## GaO3V (space group No. 194)
r2SCAN+U results
remark: the magnetic order is undecided
largest atomic moment: 1.62 μB
magnetisation: 0.45 T
lead of parallel spins over the best other order: 0.0 meV per magnetic atom

## TaFeAs (space group Pnma)
r²SCAN results
largest atomic moment: 1.49 μB
magnetisation: 0.00 T
size of the spin polarisation at Fermi level: 0.00 %
lead of parallel spins over the best other order: -54 meV per magnetic atom

## Br4MgNi (space group No. 166)
r2SCAN+rVV10 results
remark: the magnetic order is undecided
largest atomic moment: 1.55 μB
magnetisation: 0.16 T
lead of parallel spins over the best other order: 0.0 meV per magnetic atom

## Ce5Ga2Ge (space group No. 140)
r²SCAN results
remark: the magnetic order is undecided
largest atomic moment: 1.23 μB
magnetisation: 0.39 T
size of the spin polarisation at Fermi level: 43 %
lead of parallel spins over the best other order: 1 meV per magnetic atom

## F12Fe3K4 (space group No. 166)
r2SCAN+U results
remark: the magnetic order is undecided
largest atomic moment: 4.00 μB
magnetisation: 0.26 T
lead of parallel spins over the best other order: -47 meV per magnetic atom
lab value: net moment 0.285 μB/atom (at 10 K, by magnetisation and neutron diffraction, on a powder)

## Ni2PdS4 (space group No. 74)
r2SCAN+rVV10 results
largest atomic moment: 0.68 μB
magnetisation: 0.01 T
size of the spin polarisation at Fermi level: 63 %

## CsF6MnV (space group No. 74)
r2SCAN+U results
largest atomic moment: 4.21 μB
magnetisation: 0.00 T
lead of parallel spins over the best other order: -4 meV per magnetic atom

## Mg2VO4 (space group I41/amd)
HSE results
remark: the magnetic order is undecided
largest atomic moment: 0.75 μB
magnetisation: 0.16 T
lead of parallel spins over the best other order: 0.0 meV per magnetic atom

## Al3Fe11La6 (space group No. 108)
r²SCAN results
largest atomic moment: 2.93 μB
magnetisation: 0.00 T
size of the spin polarisation at Fermi level: 0.00 %
lead of parallel spins over the best other order: -5 meV per magnetic atom

## CaV3O8 (space group P-1)
r2SCAN+U results
largest atomic moment: 0.66 μB
magnetisation: 0.00 T
lead of parallel spins over the best other order: -4 meV per magnetic atom

## Cr3S2Te2 (space group No. 12)
r²SCAN results
largest atomic moment: 3.27 μB
magnetisation: 0.77 T
size of the spin polarisation at Fermi level: 100 %
lead of parallel spins over the best other order: 14 meV per magnetic atom

## Mn2O8V3 (space group No. 12)
r2SCAN+U results
largest atomic moment: 4.15 μB
magnetisation: 0.00 T
lead of parallel spins over the best other order: -3 meV per magnetic atom

## antiperovskite Mn3NPd
r²SCAN results
largest atomic moment: 3.32 μB
magnetisation: 0.00 T
size of the spin polarisation at Fermi level: 0.00 %
lead of parallel spins over the best other order: -104 meV per magnetic atom

## WOI2Br (space group C2/m)
HSE results
remark: the magnetic order is undecided
largest atomic moment: 0.39 μB
magnetisation: 0.00 T

## Mn2NaO11P3 (space group No. 15)
r²SCAN results
largest atomic moment: 3.24 μB
magnetisation: 0.00 T
lead of parallel spins over the best other order: -3 meV per magnetic atom

## westerveldite (AsFe)
r²SCAN results
largest atomic moment: 2.02 μB
magnetisation: 0.00 T
size of the spin polarisation at Fermi level: 0.00 %
lead of parallel spins over the best other order: -148 meV per magnetic atom
lab value: ordered moment 0.51 μB (MnP type, for Fe, double helix)

## NbS2 (space group No. 187)
r2SCAN+rVV10 results
remark: the magnetic order is undecided
largest atomic moment: 0.46 μB
magnetisation: 0.16 T
size of the spin polarisation at Fermi level: 72 %
lead of parallel spins over the best other order: 1 meV per magnetic atom

## Ag6F12Ir (space group No. 148)
r²SCAN results
remark: the magnetic order is undecided
largest atomic moment: 0.50 μB
magnetisation: 0.12 T
size of the spin polarisation at Fermi level: 100 %

## LaMoO4 (space group No. 88)
r²SCAN results
remark: the magnetic order is undecided
largest atomic moment: 0.43 μB
magnetisation: 0.14 T
lead of parallel spins over the best other order: 0.0 meV per magnetic atom

## Cu8O23Sr16 (space group No. 2)
r2SCAN+U results
largest atomic moment: 0.54 μB
magnetisation: 0.00 T
lead of parallel spins over the best other order: -132 meV per magnetic atom

## Bi5O12Ti2 (space group No. 12)
r²SCAN results
remark: the magnetic order is undecided
largest atomic moment: 0.15 μB
magnetisation: 0.04 T
size of the spin polarisation at Fermi level: 5 %
lead of parallel spins over the best other order: 3 meV per magnetic atom

## GdO6TaTi (space group No. 149)
HSE results
remark: the magnetic order is undecided
largest atomic moment: 6.89 μB
magnetisation: 0.71 T
lead of parallel spins over the best other order: 0.0 meV per magnetic atom

## OSr3Zn (space group No. 221)
r²SCAN results
largest atomic moment: 0.11 μB
magnetisation: 0.00 T
size of the spin polarisation at Fermi level: 0.00 %
lead of parallel spins over the best other order: -8 meV per magnetic atom

## CaCoO12P3Zr (space group No. 161)
r2SCAN+U results
largest atomic moment: 3.08 μB
magnetisation: 0.00 T
lead of parallel spins over the best other order: -26 meV per magnetic atom